First-principles data

## Na2Al2SeS3 (C2, No. 5)
r²SCAN results
energy of formation: -1.38 eV/atom

## Ir4SiGe (Pmn2_1, No. 31)
r²SCAN+SOC results
density of states within about 0.4 eV of the Fermi level: 0.490 states/eV per atom

## Ge3Si3C4 (Imm2, No. 44), +0.75% shear strain between [010] and [100]
r²SCAN+D3(BJ) results
reflectance at 589 nm: 18.39 %
refractive index at 589 nm: 2.438
extinction coefficient at 589 nm: 0.361
refractive index at 193 nm: 2.909
extinction coefficient at 193 nm: 2.641

## BiIn2FeO6 (R3)
GGA-PBEsol results
remark: not the ground state
elastic constant C44: 51.30 GPa
largest spin moment on one atom: 3.848 μB
Poisson's ratio (Hill average): 0.351
longitudinal speed of sound in a polycrystal: 5.451 km/s
transverse speed of sound in a polycrystal: 2.612 km/s
elastic Debye temperature: 373.1 K

## C20H17ClN2O4 (P1, No. 1), at 4 GPa
r²SCAN+D3(BJ) results
volume: 8.2 Å³/atom
experiment: C20H17ClN2O4 (P1) at ambient pressure: volume 10.29 Å³/atom (296 K, diffraction)

## Ba2SBr2 (R-3m, No. 166)
r²SCAN+rVV10 results
mean electron mass: 0.74 m_e

## bcc Sn (Im-3m, No. 229), at 3 GPa
r²SCAN results
lattice constant a: 3.709 Å
density: 7.728 g/cm³
mean distance to the nearest neighbour: 3.212 Å
shortest distance from Sn to its first shell of neighbours: 3.212 Å
longest distance from Sn to its first shell of neighbours: 3.212 Å
change in volume: -5.059 %
experiment: Sn (body-centred tetragonal, I41/amd) at ambient pressure: density 7.28 g/cm³

## SrVB4 (P6/mmm, No. 191), on the lattice of SrTiB4
TPSS results
calculated band gap: 0.00 eV

## Li2BaGeSTeSe2 (Cm)
r²SCAN results
hole mass (harmonic mean over directions): 0.774 m_e

## Chevrel-phase Mo3S4, at 3 GPa
GGA-PBEsol results
volume: 18.0 Å³/atom
experiment: Mo3S4 (R-3) at ambient pressure: volume 18.99 Å³/atom (diffraction)

## Tl4CdHgSi2Te8 (P-42m, No. 111)
vdW-DF-cx results
remark: doubtful
mean electron mass: 0.17 m_e

## MgSn3O4 (P4mm, No. 99)
N12 results
mean electron mass: 0.45 m_e

## Rb2NbBr2I4 (I4/mmm, No. 139)
r²SCAN results
energy of formation: -1.37 eV/atom

## C12H6N2O2S2 (P21/c), at 6 GPa
r²SCAN+D3(BJ) results
volume: 9.1 Å³/atom
experiment: C12H6N2O2S2 (P21/c) at ambient pressure: volume 11.47 Å³/atom (171 K, diffraction)

## SiCl4 (I-43m, No. 217), at 1 GPa
HSE06+D3 results
mean electron mass: 0.63 m_e

## SrAg6As2 (P4/mmm, No. 123), at 3 GPa
LDA results
volume: 18.1 Å³/atom

## InHfTi2N4 (P2/m, No. 10), +6.75% shear strain between [001] and [010]
r²SCAN results
density of states within about 0.2 eV of the Fermi level: 0.467 states/eV per atom
energy relative to the unstrained cell: 22.87 meV/atom
shear stress: 9.852 GPa

## Ti4CrMoFe2 (P4/mmm, No. 123)
PET-OMat-S (machine-learned potential) results
lowest optical phonon at the zone centre (negative if imaginary): 148.4 cm⁻¹

## Ru4Cu (I4/m), +1.8% shear strain between [100] and [001]
PBEsol+DMFT results
largest lasting moment of a d shell in the paramagnet: 0.205 μB
largest instantaneous moment of a d shell: 1.604 μB
mass enhancement of the quasiparticles: 1.268

## SrCu (Pm-3m)
PBEsol+D3(BJ) results
volume: 23.4 Å³/atom

## CS14 (R-3m, No. 166)
rVV10 results
lowest optical phonon at the zone centre (negative if imaginary): 34.97 cm⁻¹

## Hf2ZrVO8 (P-42m)
HSE06+BSE results
binding energy of the lowest direct exciton: 2.474 eV

## SrCa2Te3 (C2/m, No. 12), C2/m order
MACE-MPA-0 (machine-learned potential) results
shear modulus (Hill average): 22.53 GPa
Young's modulus (Hill average): 55.23 GPa
highest zone-centre vibration of the computed cell: 187.8 cm⁻¹
energy relative to the Immm order: -2.682 meV/atom
Poisson's ratio (Hill average): 0.226
longitudinal speed of sound in a polycrystal: 3.795 km/s

## CuScSeTe (R3m, No. 160)
LDA results
energy of formation: -0.73 eV/atom